DFT results

BaAg₃Sn (#42) | optPBE-vdW | N(E) within ~0.4 eV of EF 0.455 states/eV per atom
AlB2-type BaGa₂ | r2SCAN meta-GGA | N(E) within ~0.4 eV of EF 0.537 states/eV per atom | highest Gamma-point phonon wavenumber of the calculated cell 200.4 cm^-1
BaCo2Sb2 (Fmmm) | DFT (PBEsol) | N(E) within ~0.4 eV of EF 0.794 states/eV per atom | spin polarisation in the vicinity of the Fermi level -13.41 % | maximum spin magnetic moment on a single atom 0.852 μ_B
NiCo (#70) | DFT-LDA | N(E) within ~0.4 eV of EF 1.278 states/eV per atom | spin polarisation in the vicinity of the Fermi level -61.28 % | maximum spin magnetic moment on a single atom 1.615 μ_B; vs observed: NiCo (Fm-3m): ordered moment 1.8 μB (for Co, neutron diffraction)
NbRuNiCu (P-1) | DFT (PBEsol) | N(E) within ~0.4 eV of EF 0.414 states/eV per atom
ZnLa₂N₂ (#139) | DFT (PBEsol) | N(E) within ~0.4 eV of EF 0.356 states/eV per atom | highest Gamma-point phonon wavenumber of the calculated cell 518.1 cm^-1
HfZr₂Ti₆CN₂ (#8) | HSE03 | N(E) within ~0.4 eV of EF 0.512 states/eV per atom | energy relative to the composition-weighted average of Zr₃Ti₆CN₂ and Hf₃Ti₆CN₂ in their C2/m forms -0.840 meV per atom
NbMoNi₄Si₆ (#6) | DFT-LDA | N(E) within ~0.4 eV of EF 0.391 states/eV per atom
Ta₉Sn₂Pb (#12), under biaxial strain of -3.6% in the (100) plane | HSE06 hybrid DFT | N(E) within ~0.4 eV of EF 0.688 states/eV per atom | E(ε) − E(0) 34.88 meV per atom | mean in-plane stress σ∥ (positive = tensile) -5.294 GPa
Sc₄Zn₃CuSn₄ (#44) | DFT-LDA | N(E) within ~0.4 eV of EF 0.453 states/eV per atom
Nb6CN5 (P-6m2) | r2SCAN meta-GGA | N(E) within ~0.4 eV of EF 0.279 states/eV per atom
BaPtSn (#187) | DFT (PBEsol) | N(E) within ~0.4 eV of EF 0.784 states/eV per atom
TaPt₂Se₄STe (#8) | DFT-LDA | N(E) within ~0.4 eV of EF 0.360 states/eV per atom
SrAuCuSi2 (F222) | HSE06 hybrid DFT | N(E) within ~0.4 eV of EF 0.264 states/eV per atom
PdAg (#70) | optB86b-vdW | N(E) within ~0.4 eV of EF 0.581 states/eV per atom
YTiB₄ (#47), 1/1 superlattice | HSEsol | N(E) within ~0.4 eV of EF 0.183 states/eV per atom
Ti₅TaN₆ (#164) | r2SCAN meta-GGA | N(E) within ~0.4 eV of EF 0.424 states/eV per atom
Mo₂H (#141), at the lattice parameters of V₂H | HSE06 hybrid DFT | N(E) within ~0.4 eV of EF 0.526 states/eV per atom
Sc₃Ag₂Ir (#164) | DFT (PBEsol) | N(E) within ~0.4 eV of EF 0.720 states/eV per atom | arithmetic mean of the Voigt and Reuss shear moduli 38.29 GPa | modulus of elasticity (Hill average) 103.6 GPa | highest Gamma-point phonon wavenumber of the calculated cell 236.1 cm^-1 | energy relative to the composition-weighted average of ScIr and ScAg in their Pm3̄m forms -7.495 meV per atom | Poisson's ratio (Voigt–Reuss–Hill average) 0.353
ScZrRuPt (#119) | DFT (PBEsol) | N(E) within ~0.4 eV of EF 0.704 states/eV per atom
BaCu2Al (C2/m) | r²SCAN+D3(BJ)-ATM (remark: doubtful: the k-mesh, or the interpolation on it, may be too coarse) | N(E) within ~0.4 eV of EF 0.576 states/eV per atom
PtPbS (Pca21) | r2SCAN meta-GGA | N(E) within ~0.4 eV of EF 0.139 states/eV per atom
La2PSb (R-3m) | r2SCAN meta-GGA | N(E) within ~0.4 eV of EF 0.143 states/eV per atom | highest Gamma-point phonon wavenumber of the calculated cell 216.4 cm^-1
TaTiN₂ (#150) | r2SCAN meta-GGA | N(E) within ~0.4 eV of EF 0.373 states/eV per atom
dicobalt boride (#140) | HSEsol | N(E) within ~0.4 eV of EF 0.217 states/eV per atom | spin polarisation in the vicinity of the Fermi level -27.79 % | maximum spin magnetic moment on a single atom 1.627 μ_B; vs observed: ordered moment 0.8 μB (tetragonal CuAl2-type, for Co)
CoAlSi (P4/nmm) | DFT-LDA | N(E) within ~0.4 eV of EF 0.520 states/eV per atom
HfTiTa₆Si₄ (#38) | mBEEF | N(E) within ~0.4 eV of EF 0.559 states/eV per atom | energy relative to the composition-weighted average of HfTa₃Si₂ and TiTa₃Si₂ in their Fmm2 forms 0.380 meV per atom
Zr4SnGe (Imma) | DFT-LDA | N(E) within ~0.4 eV of EF 0.787 states/eV per atom
BaIrRhB₂ (#22) | r²SCAN+rVV10 | N(E) within ~0.4 eV of EF 0.249 states/eV per atom
Ti₃Ir₂Ga₃ (#189) | AM05 | N(E) within ~0.4 eV of EF 0.519 states/eV per atom
BaSrMg₂Si₂ (#99) | HSE06 hybrid DFT | N(E) within ~0.4 eV of EF 0.071 states/eV per atom
Hf2GaN (Cm) | DFT (PBEsol) | N(E) within ~0.4 eV of EF 0.336 states/eV per atom